We ran GLLB-SC on rhombohedral ordered ScIn0.5Ga0.5O3 (R3) ((0001) biaxial strain, ε_∥ = -2.25%, ε_⊥ = 0) and found that its effective mass of electrons is 0.51 m0.
We ran DFT-r2SCAN on tetragonal ordered Sr0.5Ca0.5TiO3 (P4/mmm) (remark: doubtful: it includes the strain energy of another functional's geometry) and found that its E_form is -3.4 eV per atom.
We ran DFT-PBEsol on zinc-blende ZnS (F-43m) and found that its Poisson's ratio (Hill) is 0.312, its polycrystalline P-wave velocity is 5.471 km/s, its isotropic aggregate V_S is 2.860 km/s and its Θ_D (elastic) is 356.0 K. Experimentally, ZnS (F-43m) has a Poisson's ratio of 0.318 (zincblende, polycrystal, CVD multispectral grade), a longitudinal speed of sound of 5.31 km/s (sphalerite), a transverse speed of sound of 2.78 km/s (from the shear modulus and density) and a Debye temperature of 315 K (cubic, 300 K).
When monoclinic ordered Sn0.25Ge0.75S0.5Se0.5 (Pm) (-1.6% biaxial strain parallel to (001)) is calculated with rev-vdW-DF2, the average volume per atom is 23 Å3/atom.
When trigonal SnTaTiSe6 (P3m1) (under 4 GPa) is calculated with vdW-DF-C09, the calculated band gap E_g is 0.0 eV.
We ran DFT-PBE on monoclinic Zn2Cd4Se3Te3 (Cm) (-3.6% [010] uniaxial strain) and found that its effective mass of electrons is 0.06 m0.
We ran DFT-PBEsol on orthorhombic disilicon dinitride oxide (Si2N2O) (Cmc2_1) (-3% biaxial strain parallel to (001)) and found that its E_strain is 20.24 meV/atom and its ⟨σ_∥⟩ (tension positive) is -8.468 GPa.
We ran DFT-r2SCAN on monoclinic AlGaSe3 (C2/m) and found that its mean radius of the first coordination shell around the selenium site is 2.509 Å.